Calculated properties

Formula, Space group, Theory, K_0 [GPa], experiment
alpha-SnS, Pnma, r2SCAN, 26, "bulk modulus 38.68 GPa (polycrystal, 97% dense, ultrasonic speeds)"
B19 MoIr, Pmma, r2SCAN, 332, -
YSc6Se8, Fm-3m, PBEsol, 79, -
C3ReW2, "R32, No. 155", r2SCAN, 416, -
Ta3Nb6H5O7, P4/mmm, r2SCAN, 244, -
B6Co20Ga3, "Fm-3m, No. 225", r2SCAN, 205, -
C3Ta4, "P6_3/mmc, No. 194", PBEsol, 299, -
BaPd5Sb4, C2/m, r2SCAN, 81, -
NiO2, Fd-3m, r²SCAN+U+rVV10, 126, -
HOs3, "R-3c, No. 167", r2SCAN, 402, -
LiPtTe, F-43m, r²SCAN+rVV10, 93, -
MoO5S, "P4/n, No. 85", r²SCAN+U, 74, -